HSE run on delafossite LaCuO2, -2.4% biaxial strain in the (0001) plane finished: computed Eg = 3.97 eV
TPSSh run on NaTl2TaO4 (space group Cm) finished: computed Eg = 3.61 eV
HISS+SOC run on Au2SiSb (space group R3m), on the lattice of Au2GaSb finished: computed Eg = 0.00 eV
GGA-PBEsol run on Cd4ZnHgSe6 (space group Cm) finished: computed Eg = 0.20 eV
r2SCAN+rVV10 run on VNb2Rh3 (space group P4/mmm), on the lattice of TaNb2Rh3 finished: computed Eg = 0.00 eV
HISS run on LaH2I (space group R-3m) finished: computed Eg = 3.44 eV
B1WC run on KLiRbIrH6 (space group F-43m) finished: computed Eg = 4.84 eV
PBEsol+DMFT run on NbRu3B (space group Pm-3m) finished: computed Eg = 0.00 eV
HSE run on FeC2N2S2 (space group C2/m), -1.5% uniaxial strain along [100] (remark: not the ground state) finished: computed Eg = 2.59 eV [measured: unstrained FeC2N2S2 (C2/m): band gap = 3.2 eV (powder, diffuse reflectance)]
r²SCAN run on Na2CaSnSTe3 (space group Cm), +2% biaxial strain in the (100) plane finished: computed Eg = 1.31 eV
DFT-LDA run on FeRuIr6 (space group Cmmm) (remark: not the ground state) finished: computed Eg = 0.00 eV
LAK run on ordered In0.25Al0.75P0.75As0.25 (space group P3m1) finished: computed Eg = 2.09 eV